LaPt2Zn2 in I4/mmm, (100) surface, 8.0 Å film by HSE06 (remark: doubtful: it includes the strain energy of another functional's geometry) → surface energy per unit area 1.2 J/m²
Nb$_2$TaGe$_2$ in P4/mbm by PET-MAD-S 1.6 (machine-learned potential) → volume per atom 17 Å^3/atom
TiHf$_3$S$_4$Se$_4$, Nb replacing Hf ($\mathrm{Nb_{Hf}}$) (site 2 of 3) in a sheet, 1 in 9 by r2SCAN (remark: doubtful: the moment doesn't fit the electron count, so bands are partly filled on this k-mesh) → total spin magnetic moment of the cell 0.500 μB, largest atomic spin magnetic moment 0.277 μB
AlZn$_5$Ag$_4$ in P4/mmm, (110)-oriented surface, 3.9 Å film by HSE06 → calculated band gap E$_g$ 0.0 eV
TiRu3Al2 in Cmmm, (010) surface, 12.7 Å film by PBEsol → surface energy per unit area 2.4 J/m²
ordered Cd$_{0.25}$Zn$_{0.75}$Te in Pmm2 by HSE06 → effective mass of electrons 0.11 m₀
Cd$_3$Se$_2$Te in Cc, (010)-oriented surface, 7.6 Å film by mTASK → electron affinity χ 3.1 eV
ordered K$_{0.5}$Li$_{0.5}$Br in Cmcm by PBEsol → volume per atom 29 Å^3/atom
LiBrF$_4$ in I$\bar{4}$ by PBEsol+SOC → calculated maximum gap around the Fermi energy 3.483 eV, calculated electronic gap between occupied and empty levels 3.483 eV
InCsBr$_3$ in R$\bar{3}$ by r2SCAN → effective mass of electrons 0.28 m₀
wurtzite cadmium telluride, Ge replacing Te ($\mathrm{Ge_{Te}}$), 5.56% Ge by r²SCAN+rVV10 → calculated maximum gap around the Fermi energy 0.916 eV, calculated electronic gap between occupied and empty levels 0.000 eV [observed: CdTe (wurtzite, P63mc): band gap = 1.53 eV (nanostructure, micro-photoluminescence)]
AlAg$_7$ in I4/mmm by EAM (force field) (remark: without LO-TO splitting) → ω$_{max}$(Γ) 223 cm^-1